r²SCAN+U ΔSCF, scaled to measurement predicts that C3A (R-3, rhombohedral) (remark: in a strongly distorted host) has an estimated E_abs (Ce³⁺, lowest 4f→5d) of 3.03 eV.
r²SCAN+U ΔSCF, scaled to measurement predicts that Sr3La4O9 (Cc, monoclinic) has an estimated E_abs (Ce³⁺, lowest 4f→5d) of 2.68 eV.
r²SCAN+U ΔSCF, scaled to measurement gives Sr2H2Te (I4/mmm, tetragonal) an estimated E_abs (Ce³⁺, lowest 4f→5d) of 2.17 eV.
r²SCAN+U ΔSCF, scaled to measurement gives alpha'-distrontium silicate (Pnma, orthorhombic) an estimated E_abs (Ce³⁺, lowest 4f→5d) of 3.96 eV.
PBEsol ΔSCF, scaled to measurement predicts that barium hydride iodide (P4/nmm, tetragonal) has an estimated E_abs (Ce³⁺, lowest 4f→5d) of 3.17 eV.
r²SCAN+U ΔSCF, scaled to measurement gives NaBa4Ga2B8O18Br3 (P42nm, tetragonal) an estimated E_abs (Ce³⁺, lowest 4f→5d) of 3.69 eV.
PBEsol ΔSCF, scaled to measurement gives BaGa2I6 (R3, rhombohedral) an estimated E_abs (Ce³⁺, lowest 4f→5d) of 3.27 eV.
r²SCAN+U ΔSCF, scaled to measurement gives Y6MgSi2S14 (P3, trigonal) an estimated E_abs (Ce³⁺, lowest 4f→5d) of 2.62 eV.
r²SCAN+U ΔSCF, scaled to measurement gives SrH(OH) (P4/nmm, tetragonal) an estimated E_abs (Ce³⁺, lowest 4f→5d) of 3.58 eV.
PBEsol ΔSCF, scaled to measurement predicts that zircon-type lutetium orthophosphate has an estimated E_abs (Ce³⁺, lowest 4f→5d) of 3.84 eV.
PBEsol ΔSCF, scaled to measurement predicts that gadolinium oxycyanamide (P-3m1, trigonal) has an estimated E_abs (Ce³⁺, lowest 4f→5d) of 3.25 eV.
PBEsol ΔSCF, scaled to measurement gives Rb2Ba3I8 (C2/m, monoclinic) an estimated E_abs (Ce³⁺, lowest 4f→5d) of 3.35 eV.
r²SCAN+U ΔSCF, scaled to measurement predicts that SrMgP3O2N5 (P21/c, monoclinic) has an estimated E_abs (Ce³⁺, lowest 4f→5d) of 3.76 eV.